NaC3O3 (Fddd): theory against experiment

Volume
- calculated, r2SCAN meta-GGA: 11.4 Å³/atom
- lab: 11.64 Å³/atom (298 K, diffraction)